Calculated properties

| Compound | Space group | Case | measured | Theory | Remark | Result |
|---|---|---|---|---|---|---|
| ordered Sn$_{0.5}$Ge$_{0.25}$Si$_{0.25}$ | R3m | under 0.5 GPa pressure | - | DFT (PBEsol) | - | theoretical band gap E$_g$ 0.00 eV |
| InGaO3 | R32 | - | - | DFT (PBE) | without LO-TO splitting | highest optical phonon frequency at Γ 598 1/cm |
| wurtzite GaP | P63mc | +1.5% uniaxial strain along [1-100] | GaP (P63mc): band gap = 2.19 eV (nanostructure, film, 10 K, photoluminescence excitation) | PW91 | - | theoretical band gap E$_g$ 1.21 eV |
| ReFeAs | P$\bar{6}$2m | under 5 GPa pressure | - | DFT (PBE) | - | unit-cell edge length a 5.879 angstrom; c-axis length 3.890 angstrom; calculated density 13.56 g/cm^3; nearest-neighbor distance averaged over all atoms 2.324 angstrom; minimum distance from Fe to its nearest neighbors 2.236 angstrom; d$_{max}$ from Fe to its first coordination shell 2.880 angstrom |
| WSiC$_2$ | P6$_3$mc | (11$\bar{2}$0) in-plane biaxial strain of -3%, no out-of-plane cell relaxation | - | PET-OMat-S (machine-learned potential) | - | strain energy per atom 36.61 meV per atom; average in-plane stress (tensile positive) -17.86 GPa |
| ordered Cd$_{0.5}$Hg$_{0.5}$Se | P$\bar{4}$m2 | (001) in-plane biaxial strain of +1%, no out-of-plane cell relaxation | - | Stillinger-Weber (force field) | without LO-TO splitting | highest optical phonon frequency at Γ 240 1/cm |
| CoPtNi2Si4 | P21/m | +0.8% biaxial strain in the (001) plane | - | DFT (PBE) | - | unit-cell edge length a 5.283 angstrom; b lattice parameter 3.408 angstrom; c-axis length 11.58 angstrom; calculated density 7.707 g/cm^3; nearest-neighbor distance averaged over all atoms 2.320 angstrom; minimum distance from Co to its nearest neighbors 2.305 angstrom |
| wurtzite ZnS | P63mc | started as wurtzite | bulk modulus = 80 GPa (energy-dispersive x-ray diffraction in a diamond anvil cell) | MACE-MPA-0 (machine-learned potential) | - | bulk modulus B$_0$ 68 GPa |
| Ti3MoS2Se6 | P3m1 | - | - | rev-vdW-DF2 | - | cell volume per atom 20.8 A^3/atom |
| rock-salt HfN | Fm-3m | -0.5% biaxial strain in the (001) plane | unstrained HfN (Fm-3m): volume = 11.53 Å³/atom (diffraction) | DFT (PBEsol) | - | cell volume per atom 11.2 A^3/atom |
| Sr2PbSnO6 | I4/m | at 6 GPa | - | PBE+D3 | - | theoretical lowest direct bandgap 1.105 eV |
| ordered Sn$_{0.5}$Si$_{0.25}$Ge$_{0.25}$O$_2$ | Immm | +3% biaxial strain parallel to (001) | - | rigid-ion Morse (force field) | - | cell volume per atom 10.9 A^3/atom |
| FeCoNi$_2$ | C2/m | - | - | MEAM (force field) | - | min. optical phonon freq. at Γ (imag. as negative) 145.0 1/cm |
| ordered Al$_{0.5}$In$_{0.5}$P$_{0.5}$As$_{0.5}$ | R3m | +1.6% biaxial strain parallel to (11$\bar{2}$0) | - | DFT-LDA | - | harmonic mean of the directional hole effective masses 0.168 m₀; average in-plane stress (tensile positive) 2.265 GPa |
| HgSb3 | Pm-3m | on the lattice of HgBi3 | - | DFT-LDA | - | min. optical phonon freq. at Γ (imag. as negative) -66.47 1/cm |
| CdSnO$_2$ | P4mm | - | - | rev-vdW-DF2 | - | cell volume per atom 17.4 A^3/atom |